When unstrained CaO (NaCl type, Fm-3m) is measured, the smallest direct gap is 6.88 eV (single crystal, 2 K, direct gap at X point).
Q: What does HSE06 give for B1 CaO (uniaxially strained by +3% along [110])?
A: The calculated smallest direct gap is 5.574 eV.

Q: What does SevenNet-0+D3(BJ) (machine-learned potential) give for TlRbHgTe in F4̄3m, no. 216 (remark: without LO-TO splitting)?
A: The highest zone-center phonon is 84 cm⁻¹.

Q: What does PBEsol give for PdCuGa₂ in P4/mmm, no. 123?
A: The volume is 13.8 Å³ per atom.

Task: estimate the PBEsol+SOC result for TiRhNi₂ in I4/mmm, no. 139 (with the lattice vectors of TiRhCu₂).
Answer: magnetic moment 0.23 μB per atom

Task: estimate the r2SCAN result for In₃P₂As in Pmm2, no. 25 (remark: without LO-TO splitting).
Answer: highest zone-center phonon 332 cm⁻¹

In the lab, CeC2 (I4/mmm) shows a volume of 16.21 Å³/atom (diffraction).
Q: What does mBEEF give for CeC₂ in I4/mmm, no. 139?
A: The volume is 14.9 Å³ per atom.

Q: What does r2SCAN give for LaOsGe₃ in I4mm, no. 107?
A: The volume is 20.2 Å³ per atom.

Task: estimate the SevenNet-l3i5 (machine-learned potential) result for CaIn2S3O in Cm.
Answer: volume 21.8 Å³ per atom

Q: What does r2SCAN give for Y₆Al₂CrN₃ in C2/m, no. 12 (remark: not the ground state)?
A: The density is 4.666 g/cm³, the mean distance to the nearest neighbour is 2.592 Å, the lattice constant a is 6.038 Å, the lattice constant b is 10.46 Å, the lattice constant c is 7.942 Å and the β of the conventional cell is 104.8 °.

Task: estimate the LDA result for Ga₂Te₃ in I4₁md, no. 109 (-1.5% (001) biaxial strain).
Answer: energy relative to the unstrained cell 3.274 meV/atom and mean in-plane stress, positive in tension -1.060 GPa

Task: estimate the PET-OMAD-S (machine-learned potential) result for ZrGaTl₂ in I4/mmm, no. 139.
Answer: elastic constant C44 43.35 GPa, Poisson's ratio (Hill average) 0.275, longitudinal speed of sound in a polycrystal 3.619 km/s, transverse speed of sound in a polycrystal 2.015 km/s and elastic Debye temperature 240.8 K

Q: What does GFN1-xTB (tight binding) give for Be₃HgTe₄ in P4̄3m, no. 215 (+1.5% (110) biaxial strain)?
A: The volume is 24.4 Å³ per atom.